{"formula": "rock-salt niobium monocarbide", "sg": "Fm-3m", "measured": "bulk modulus 296 GPa", "xc": "r2SCAN", "bulk modulus [GPa]": 312}
{"formula": "hcp titanium", "measured": "volume 17.64 Å³/atom (diffraction)", "xc": "PBEsol, at 300 K with vibrations, on the crystal relaxed again in that", "volume [Å³ per atom]": 16.9}
{"formula": "PbBiO2Cl", "sg": "Cmcm", "measured": "volume 19.49 Å³/atom (diffraction)", "xc": "PBEsol", "volume [Å³ per atom]": 19.2}
{"formula": "CaSnSiO5", "sg": "C2/c", "xc": "HSE06", "electronic permittivity": 3.09}